DFT results

DFT (PBE) gives ordered Ga₁.₅Al₀.₅O₃ (R3) a unit-cell edge length a of 5.001 Å, a cell length c of 13.51 Å, a crystallographic density Dx of 5.656 g/cc and a ⟨dNN⟩ of 1.927 Å.
DFT (PBEsol) predicts that Ni₂Ti₂HfSi₃ (Pm) has a unit-cell edge length a of 4.610 Å, a b-axis lattice constant of 3.676 Å, a cell length c of 6.710 Å, a crystallographic density Dx of 6.984 g/cc, a ⟨dNN⟩ of 2.371 Å and a lattice parameter β (conventional cell) of 95.75 degrees.
In experiments on CdCr2S4 (Fd-3m), a = 10.247 Å (cubic spinel, 300 K, X-ray diffraction) and the density is 4.23 g/cm³ (spinel). r2SCAN meta-GGA predicts that spinel cadmium chromium sulfide has a unit-cell edge length a of 10.29 Å, a crystallographic density Dx of 4.207 g/cc and a ⟨dNN⟩ of 2.435 Å.
In experiments on unstrained BiCuOTe (P4/nmm), a = 4.042, c = 9.532 Å (powder XRD). DFT (PBE) gives BiCuOTe (P4/nmm) (+1.5% uniaxial strain along [001]) a unit-cell edge length a of 4.043 Å, a cell length c of 9.888 Å, a crystallographic density Dx of 8.549 g/cc, a ⟨dNN⟩ of 2.525 Å, a minimum distance from Bi to its nearest neighbors of 2.374 Å and a distance from bismuth to the furthest atom in its first coordination sphere of 2.374 Å.
In the lab, Li3Sb (α, P63/mmc) at ambient pressure shows a density of 2.98 g/cm³ (X-ray density). In the lab, Li3Sb (α, hexagonal, P63/mmc) at ambient pressure shows a = 4.701 Å. DFT (PBEsol) predicts that hexagonal lithium antimonide (at 4.5 GPa) has a unit-cell edge length a of 4.471 Å, a cell length c of 7.893 Å, a crystallographic density Dx of 3.465 g/cc, a ⟨dNN⟩ of 2.564 Å, a minimum distance from Li to its nearest neighbors of 2.547 Å and a distance from lithium to the furthest atom in its first coordination sphere of 2.937 Å.
DFT (PBE) gives ordered Ba₀.₅Ca₀.₅ZrO₃ (Imm2) a unit-cell edge length a of 5.917 Å, a b-axis lattice constant of 8.238 Å, a cell length c of 5.862 Å, a crystallographic density Dx of 5.298 g/cc, a ⟨dNN⟩ of 2.191 Å and a minimum distance from O to its nearest neighbors of 2.090 Å.
PBE+U gives Cr₂VLi₆F₁₈ (P3̄m1) a unit-cell edge length a of 8.713 Å and a cell length c of 4.488 Å.
r2SCAN meta-GGA gives double perovskite ReSr₂LiO₆ (Fm3̄m) (+3% uniaxial strain along [111]) a unit-cell edge length a of 7.896 Å, a crystallographic density Dx of 6.270 g/cc, a ⟨dNN⟩ of 2.071 Å, a minimum distance from Li to its nearest neighbors of 2.076 Å, a distance from lithium to the furthest atom in its first coordination sphere of 2.076 Å and a mean transverse normal strain of -0.588 %.
In the lab, unstrained Cu (phase not stated) shows a density of 8.96 g/cm³ (cubic). DFT-LDA gives 4H-Cu (P63/mmc) (+1.5% uniaxial strain along [11-20]) a unit-cell edge length a of 2.483 Å, a cell length c of 8.102 Å, a crystallographic density Dx of 9.646 g/cc, a ⟨dNN⟩ of 2.482 Å, a minimum distance from Cu to its nearest neighbors of 2.482 Å and a distance from copper to the furthest atom in its first coordination sphere of 2.526 Å.
DFT (PBE) predicts that ordered Mo₀.₅W₀.₅O₃ (P4mm) has a unit-cell edge length a of 5.331 Å, a cell length c of 4.066 Å, a crystallographic density Dx of 5.400 g/cc, a ⟨dNN⟩ of 1.821 Å, a minimum distance from W to its nearest neighbors of 1.761 Å and a distance from tungsten to the furthest atom in its first coordination sphere of 1.913 Å.
When CrBa3O5 (I4/mcm) is measured, a = 7.303, c = 11.67 Å (Guinier powder XRD). PBE+U gives CrBa₃O₅ (I4/mcm) a unit-cell edge length a of 7.354 Å and a cell length c of 11.82 Å.
DFT (PBEsol) gives AlGaIn₄Sb₆ (Cm) (+3% uniaxial strain along [100]) a unit-cell edge length a of 20.25 Å, a b-axis lattice constant of 4.479 Å, a cell length c of 8.984 Å, a crystallographic density Dx of 5.391 g/cc, a ⟨dNN⟩ of 2.737 Å and a minimum distance from Al to its nearest neighbors of 2.692 Å.
DFT (PBEsol) gives HfNb2VO8 (Cmmm) (+0.8% uniaxial strain along [001]) a unit-cell edge length a of 6.644 Å, a b-axis lattice constant of 6.737 Å, a cell length c of 6.125 Å, a crystallographic density Dx of 6.581 g/cc, a ⟨dNN⟩ of 2.007 Å and a minimum distance from O to its nearest neighbors of 1.986 Å.
DFT (PBEsol) gives RuPdZnPb (P4mm) a unit-cell edge length a of 3.226 Å, a cell length c of 6.168 Å, a crystallographic density Dx of 12.42 g/cc, a ⟨dNN⟩ of 2.703 Å, a minimum distance from Pd to its nearest neighbors of 2.685 Å and a distance from palladium to the furthest atom in its first coordination sphere of 3.350 Å.
r2SCAN meta-GGA gives InV₂C (P6₃/mmc) (-1.5% biaxial strain in the (0001) plane) a unit-cell edge length a of 2.964 Å, a cell length c of 13.67 Å, a crystallographic density Dx of 7.303 g/cc, a ⟨dNN⟩ of 2.240 Å, a minimum distance from In to its nearest neighbors of 2.904 Å and a distance from indium to the furthest atom in its first coordination sphere of 2.964 Å.
PBE+U gives Lu3NiO6 (Cmc21) a unit-cell edge length a of 8.659 Å, a b-axis lattice constant of 10.85 Å and a cell length c of 5.314 Å.
DFT (PBEsol) gives VNb₂N₃ (Immm) a unit-cell edge length a of 3.028 Å, a b-axis lattice constant of 4.309 Å, a cell length c of 9.102 Å, a crystallographic density Dx of 7.795 g/cc, a ⟨dNN⟩ of 2.116 Å and a minimum distance from V to its nearest neighbors of 2.075 Å.
DFT (PBE) gives ordered Hf₀.₅Ti₀.₅Si₂ (F222) (at 2.5 GPa) a unit-cell edge length a of 4.913 Å, a b-axis lattice constant of 8.406 Å, a cell length c of 8.747 Å, a crystallographic density Dx of 6.227 g/cc, a ⟨dNN⟩ of 2.588 Å and a minimum distance from Ti to its nearest neighbors of 2.619 Å.
PBE+D3(BJ) predicts that WReS3Se (P3m1) has a unit-cell edge length a of 3.217 Å, a cell length c of 12.05 Å, a crystallographic density Dx of 8.384 g/cc and a ⟨dNN⟩ of 2.422 Å.
PBE+U gives Co₂Ca₄O₇ (Cmce) a unit-cell edge length a of 12.20 Å, a b-axis lattice constant of 5.415 Å and a cell length c of 10.15 Å.
DFT (PBE) gives VTiSi₄ (F222) (-3.6% biaxial strain in the (100) plane) a unit-cell edge length a of 4.756 Å, a b-axis lattice constant of 7.833 Å, a cell length c of 8.157 Å, a crystallographic density Dx of 4.615 g/cc, a ⟨dNN⟩ of 2.444 Å and a minimum distance from Ti to its nearest neighbors of 2.452 Å.
DFT (PBE) predicts that LaBiAl2O6 (I-42m) (-1.5% biaxial strain in the (001) plane) has a unit-cell edge length a of 5.290 Å, a cell length c of 7.787 Å, a crystallographic density Dx of 7.587 g/cc, a ⟨dNN⟩ of 2.026 Å, a minimum distance from Bi to its nearest neighbors of 2.473 Å and a distance from bismuth to the furthest atom in its first coordination sphere of 2.942 Å.
As measured, Se (P3121) has a = 4.366, c = 4.954 Å (powder, X-ray diffraction reference card). r2SCAN meta-GGA gives trigonal selenium (P3₁21) (remark: doubtful) a unit-cell edge length a of 4.454 Å.
DFT (PBEsol) predicts that NiIrGe₂ (Pmn2₁) (+1% biaxial strain in the (001) plane) has a unit-cell edge length a of 3.618 Å, a b-axis lattice constant of 5.385 Å, a cell length c of 5.967 Å, a crystallographic density Dx of 11.32 g/cc, a ⟨dNN⟩ of 2.408 Å and a minimum distance from Ge to its nearest neighbors of 2.406 Å.
DFT (PBEsol) predicts that Al₂In₂N₃As (Cm) (+1.2% uniaxial strain along [010]) has a unit-cell edge length a of 11.28 Å, a b-axis lattice constant of 3.562 Å, a cell length c of 6.183 Å, a crystallographic density Dx of 5.415 g/cc, a ⟨dNN⟩ of 2.029 Å and a minimum distance from Al to its nearest neighbors of 1.876 Å.
In the lab, unstrained CuI (marshite, γ, sphalerite type, F-43m) shows a density of 5.68 g/cm³. In the lab, unstrained CuI (wurtzite, P63mc) shows a = 4.31 Å (298 K). DFT (PBE) predicts that wurtzite CuI (P63mc) (+2% uniaxial strain along [0001]) has a unit-cell edge length a of 4.266 Å, a cell length c of 7.200 Å, a crystallographic density Dx of 5.573 g/cc, a ⟨dNN⟩ of 2.640 Å, a minimum distance from I to its nearest neighbors of 2.640 Å and a distance from iodine to the furthest atom in its first coordination sphere of 2.650 Å.
DFT (PBE) gives TiBi₂ScO₆ (R3) (-1.5% biaxial strain in the (0001) plane) a unit-cell edge length a of 5.719 Å, a cell length c of 13.90 Å, a crystallographic density Dx of 7.676 g/cc, a ⟨dNN⟩ of 2.073 Å, a minimum distance from Bi to its nearest neighbors of 2.327 Å and a distance from bismuth to the furthest atom in its first coordination sphere of 2.604 Å.
DFT (PBEsol) predicts that NiCo₃Si₈ (Cmmm) has a unit-cell edge length a of 7.539 Å, a b-axis lattice constant of 10.64 Å, a cell length c of 3.758 Å, a crystallographic density Dx of 5.068 g/cc and a ⟨dNN⟩ of 2.294 Å.
DFT (PBE) predicts that Al₂GaN₃ (P3̄m1) has a unit-cell edge length a of 2.927 Å, a cell length c of 14.37 Å, a crystallographic density Dx of 5.163 g/cc, a ⟨dNN⟩ of 2.064 Å, a minimum distance from N to its nearest neighbors of 2.045 Å and a distance from nitrogen to the furthest atom in its first coordination sphere of 2.111 Å.
As measured, unstrained BN (hexagonal, P63/mmc) has a = 2.51, c = 6.69 Å (293 K) and a density of 2.25 g/cm³ (theoretical). r2SCAN+rVV10 predicts that hexagonal boron nitride (+2% uniaxial strain along [0001]) has a unit-cell edge length a of 2.501 Å, a cell length c of 6.662 Å, a crystallographic density Dx of 2.283 g/cc, a ⟨dNN⟩ of 1.444 Å, a minimum distance from B to its nearest neighbors of 1.444 Å and a distance from boron to the furthest atom in its first coordination sphere of 1.444 Å.
Experimentally, unstrained Rb2PdCl4 (P4/mmm) has a = 7.228, c = 4.34 Å (quoted from Marchée and van Rosmalen). DFT (PBE) gives Rb2PdCl4 (P4/mmm) (+2.4% biaxial strain in the (001) plane) a unit-cell edge length a of 7.513 Å, a cell length c of 4.369 Å, a crystallographic density Dx of 2.822 g/cc, a ⟨dNN⟩ of 2.657 Å, a minimum distance from Pd to its nearest neighbors of 2.339 Å and a distance from palladium to the furthest atom in its first coordination sphere of 2.339 Å.
Experimentally, unstrained La (hcp, P63/mmc) has a density of 6.17 g/cm³. DFT (PBEsol) predicts that hcp lanthanum (P6₃/mmc) (+1.2% uniaxial strain along [11-20]) has a unit-cell edge length a of 3.667 Å, a cell length c of 5.919 Å, a crystallographic density Dx of 6.650 g/cc and a mean transverse normal strain of -0.289 %.